{"compound": "zinc-blende GaP", "space_group": "F-43m", "system": "(110) surface, 3.8 Å film", "method": "r2SCAN meta-GGA", "ionization energy [eV]": 5.85, "measured": "ionisation energy = 6.01 eV ((110) face)"}
{"compound": "rutile O2Ti", "space_group": "P42/mnm, tetragonal", "system": "(0 0 1)-oriented surface, film thickness 8.8 Å", "method": "DFT-LDA", "ionization energy [eV]": 6.64, "measured": "ionisation energy = 7.57 eV (single crystal, (001) face, UPS work function plus XPS valence-band edge)"}
{"compound": "GaSbSe2Te", "system": "nanosheet", "method": "DFT (PBE)", "remark": "doubtful", "ionization energy [eV]": 4.26}
{"compound": "ordered Sn0.5Si0.5O2", "space_group": "Pmn21, orthorhombic", "system": "(1 0 0)-oriented surface, film thickness 8.9 Å", "method": "DFT (PBE)", "ionization energy [eV]": 6.39}
{"compound": "GaS3Sb3SeTe2", "space_group": "Cm, monoclinic", "system": "nanosheet, thickness of 2 layers", "method": "PBEsol+D3(BJ)", "remark": "doubtful", "ionization energy [eV]": 5.55}
{"compound": "galena (PbS)", "space_group": "Fm-3m, cubic", "system": "(0 0 1)-oriented surface, film thickness 8.8 Å", "method": "LAK", "ionization energy [eV]": 4.55, "measured": "PbS (Fm-3m): ionisation energy = 5 eV (photoemission threshold)"}
{"compound": "AlBiGaSb", "system": "(11-20) surface slab, film thickness ~9 Å, plane indexed on the ordered lattice", "method": "DFT (PBE)", "ionization energy [eV]": 4.41}
{"compound": "ordered SnS1.5Se0.5", "space_group": "Cm, monoclinic", "system": "nanosheet, 1L", "method": "optB86b-vdW", "remark": "doubtful", "ionization energy [eV]": 6.40}
{"compound": "CuPt-ordered In0.5Ga0.5P", "space_group": "R3m, rhombohedral", "system": "(11-20)-oriented surface, film thickness 10.0 Å", "method": "DFT (PBEsol)", "ionization energy [eV]": 5.24}
{"compound": "F2Sn", "space_group": "P41212, tetragonal", "system": "(0 0 1)-oriented surface, film thickness 19.3 Å", "method": "PBE0@PBE", "ionization energy [eV]": 7.01}
{"compound": "chalcopyrite As2CdSi", "system": "(1 1 0)-oriented surface, film thickness 8.5 Å", "method": "HSE06@PBE", "ionization energy [eV]": 5.48}
{"compound": "Al3N2P", "space_group": "Imm2", "system": "(100) surface, 5.0 Å film", "method": "DFT (PBE)", "ionization energy [eV]": 5.21}
{"compound": "strontiofluorite (F2Sr)", "system": "(3 1 1)-oriented surface, film thickness 8.8 Å", "method": "DFT (PBE)", "ionization energy [eV]": 6.54, "measured": "F2Sr (Fm-3m): ionisation energy = 10.96 eV (printed as work function, counted from valence band top)"}
{"compound": "Sb2SeTe2", "space_group": "R-3m, rhombohedral", "system": "nanosheet, thickness of 3 layers", "method": "HSE06 hybrid DFT", "remark": "doubtful", "ionization energy [eV]": 4.76}
{"compound": "ferroelectric LiTaO3", "space_group": "R3c", "system": "(11-20) surface, 10.4 Å film", "method": "r2SCAN meta-GGA", "ionization energy [eV]": 7.13}
{"compound": "InN3ScY", "system": "(010) surface slab, roughly 7 angstroms thick, using the ordered phase's crystallographic axes, outermost yttrium atoms replaced by gallium", "method": "HSE06 hybrid DFT", "ionization energy [eV]": 5.19}
{"compound": "HfZrO4", "space_group": "Pc", "system": "(010) surface, 10.1 Å film", "method": "DFT-LDA", "ionization energy [eV]": 7.22}
{"compound": "BGaNSb", "space_group": "R3m, rhombohedral", "system": "(11-20)-oriented surface, film thickness 3.5 Å", "method": "DFT-LDA", "ionization energy [eV]": 5.06}
{"compound": "Cd5STe4", "space_group": "R3m", "system": "(11-20) surface, 4.6 Å film", "method": "DFT (PBE)", "ionization energy [eV]": 5.51}
{"compound": "InLiTe2", "space_group": "P3m1, trigonal", "system": "(11-20)-oriented surface, film thickness 11.3 Å", "method": "r2SCAN meta-GGA", "ionization energy [eV]": 5.61}
{"compound": "2H-AlN", "system": "(11-20)-oriented surface, film thickness 9.4 Å", "method": "DFT-LDA", "ionization energy [eV]": 6.13, "measured": "AlN (P63mc): ionisation energy = 9.5 eV (air-exposed epitaxial film, unchanged after sputter and anneal, synchrotron ARUPS)"}
{"compound": "hexagonal GaTe", "space_group": "P63/mmc", "system": "sheet, 4 layers", "method": "vdW-DF-cx", "ionization energy [eV]": 4.71, "measured": "GaTe (C2/m): ionisation energy = 4.95 eV"}
{"compound": "INSr2", "space_group": "R-3m, rhombohedral", "system": "(11-20)-oriented surface, film thickness 7.9 Å", "method": "HSE06 hybrid DFT", "ionization energy [eV]": 3.27}
{"compound": "PbSSeSn", "space_group": "R3m, rhombohedral", "system": "(11-20)-oriented surface, film thickness 8.4 Å", "method": "DFT (PBEsol)", "ionization energy [eV]": 4.49}
{"compound": "InSb3Se2Te4", "space_group": "Pm, monoclinic", "system": "nanosheet, 1L", "method": "HSE06 hybrid DFT", "remark": "doubtful", "ionization energy [eV]": 5.04}
{"compound": "BiSb3Se2Te4", "system": "nanosheet", "method": "PBE+D3(BJ)", "ionization energy [eV]": 5.09}
{"compound": "CuLuS2", "space_group": "P3m1, trigonal", "system": "(11-20)-oriented surface, film thickness 7.6 Å", "method": "PBE+D3(BJ)", "ionization energy [eV]": 4.67}
{"compound": "ordered GaTe0.5Se0.5", "space_group": "P3m1, trigonal", "system": "nanosheet, thickness of 3 layers", "method": "PBEsol+D3(BJ)", "remark": "doubtful", "ionization energy [eV]": 5.27}
{"compound": "δ-GaSe", "system": "nanosheet, thickness of 3 layers", "method": "HSE06@PBE", "ionization energy [eV]": 5.70, "measured": "GaSe (P-6m2): ionisation energy = 5.4 eV (ultraviolet photoemission in ultrahigh vacuum)"}
{"compound": "InKS2", "space_group": "R-3m, rhombohedral", "system": "(11-20)-oriented surface, film thickness 3.9 Å", "method": "DFT-LDA", "ionization energy [eV]": 5.40}
{"compound": "AgBiP2Se6", "space_group": "R-3, rhombohedral", "system": "nanosheet, thickness of 3 layers", "method": "PBE+D3(BJ)", "remark": "doubtful", "ionization energy [eV]": 5.56}
{"compound": "β-N4Si3", "system": "(0001)-oriented surface, film thickness 4.4 Å", "method": "PW91", "ionization energy [eV]": 5.88}